DFT results

According to PBE+D3(BJ), Sn3MgO4 in Amm2 has a hole effective mass (harmonic mean over directions) of 0.883 m_0. At the PBEsol level, RbH2PO3Te in Cm, No. 8 (remark: doubtful) shows a hole effective mass (harmonic mean over directions) of 1.545 m_0. According to LDA, TaP in I41md has a volume of 15.3 A^3/atom. According to PBE, SrCdAlSi2 in P3m1, No. 156 has a density of states within about 0.2 eV of the Fermi energy of 0.408 states/eV per atom. At the PBE level, PtNiSi4 in R-3m, No. 166 (pressure: 2.5 GPa) shows a density of states within about 0.2 eV of the Fermi energy of 0.319 states/eV per atom. At the RPBE level, Sr2PbTiO6 in I4/m, No. 87 (remark: doubtful) shows a hole effective mass (harmonic mean over directions) of 2.372 m_0. At the rev-vdW-DF2 level, Sn4Si4C5Ge3 in P3m1, No. 156 (+0.75% biaxial strain parallel to (10-10)) shows a volume of 17.6 A^3/atom. According to PBE, RuFe in R-3m, No. 166 (remark: not the ground state) has an enthalpy of formation of 0.16 eV atom⁻¹. According to PBE, PbCaFeBiO6 in F-43m, No. 216 has a calculated density of 7.337 g/cm^3, a mean nearest-neighbor separation of 2.123 Å, a lattice constant a of 8.196 Å and an average distance from the Bi site to its 6 nearest neighbors of 2.210 Å. At the r2SCAN level, PbSi7 in R3m, No. 160 shows a volume of 22.2 A^3/atom. At the LDA level, Ca2ZrSnO6 in P4/mmm, No. 123 shows a bulk modulus of 177 GPa. At the PBE level, Pb2SnTiO6 in Pmm2, No. 25 shows a volume of 14.9 A^3/atom. At the PET-MAD-S 1.6 (machine-learned potential) level, MgSnBi2 in R3m, No. 160 (remark: without LO-TO splitting) shows a top zone-centre optical mode of 269 1/cm. According to PBEsol, stannite copper cadmium germanium selenide in I-42m, No. 121 (-1.5% biaxial strain parallel to (110)) has a volume of 22.3 A^3/atom. At the HSE06@PBE level, ordered W0.5Mo0.5Te0.5Se1.5 in P1, No. 1 shows a calculated minimum vertical band gap of 1.534 eV. At the PBE level, Ti3N2O3 in Cm, No. 8 (-1% biaxial strain parallel to (010)) (remark: doubtful) shows a hole effective mass (harmonic mean over directions) of 1.305 m_0. At the MACE-MPA-0+D3(BJ) (machine-learned potential) level, GaAl2As2Sb in Imm2, No. 44 shows a bulk modulus of 73 GPa. According to AM05, GeSi8C3 in Cm, No. 8 (+2% [001] uniaxial strain) has a calculated Eg of 0.00 eV. At the MACE-MPA-0 (machine-learned potential) level, InAg7O4 in P2/m, No. 10 shows a volume of 19.0 A^3/atom. At the HSE06@PBE level, ordered Ge0.5Si2.5N4 in Pm, No. 6 (-1% [100] uniaxial strain) shows a calculated minimum vertical band gap of 5.626 eV. According to r2SCAN, niobium phosphide (NbP) in P-6m2, No. 187 (-1.5% biaxial strain parallel to (10-10)) has a density of states within about 0.2 eV of the Fermi energy of 0.262 states/eV per atom, a mean Fermi velocity ⟨vF⟩ of 3.409 10⁵ m/s, a total energy per atom referenced to zero strain of 8.980 meV atom⁻¹ and a mean in-plane stress σ∥ (positive = tensile) of -5.702 GPa. At the PET-OMat-S (machine-learned potential) level, YSc2N3 in Cmcm, No. 63 (-2.25% [010] uniaxial strain, lateral dimensions fixed) (remark: without LO-TO splitting) shows a top zone-centre optical mode of 617 1/cm. At the LDA (VWN) level, CrNi3 in R-3m, No. 166 shows a magnetic moment of 0.00 μ_B/atom. At the HSE06 level, BaSr2Hf3O9 in P4/mmm, No. 123 shows a calculated Eg of 5.21 eV. At the PBEsol level, lanthanum niobate (LaNbO4) in P21, No. 4 shows an average distance from the La site to its 7 nearest neighbors of 2.463 Å. At the r2SCAN level, antiperovskite Mn3GaC in Pm-3m, No. 221 shows a magnetic moment of 1.27 μ_B/atom. In experiments on it, the saturation moment per atom is 0.852 μB (cubic perovskite, ferromagnetic cubic phase). At the CHGNet 0.3.0 (machine-learned potential) level, hexagonal sodium antimonide in P63/mmc, No. 194 (pressure: 1.5 GPa) shows a volume of 27.9 A^3/atom. Measurements on Na3Sb (P63/mmc) at ambient pressure find a volume of 29.48 Å³/atom (diffraction). At the PBEsol level, ordered In0.5Ga0.5AlO3 in Cm, No. 8 shows a bulk modulus of 163 GPa. According to r2SCAN, Zn3S2Se in P63mc has a calculated minimum vertical band gap of 2.187 eV. At the PBE level, alpha-calcium fluoride shows a lattice constant a of 5.506 Å, a calculated density of 3.107 g/cm^3 and a mean nearest-neighbor separation of 2.384 Å. Experimentally, it has a = 5.451 Å and a density of 3.18 g/cm³ (CaF2 type). According to PW91, rock-salt scandium nitride (+3% biaxial strain parallel to (001)) has a calculated Eg of 0.00 eV. Experiment gives unstrained ScN (Fm-3m) a band gap of 0.9 eV. According to PBE, MgZn2O3 in P3m1, No. 156 has a calculated minimum vertical band gap of 1.294 eV. Experimentally, MgZn2O3 (alloy, P63mc) has a band gap of 3.99 eV (film, optical transmission).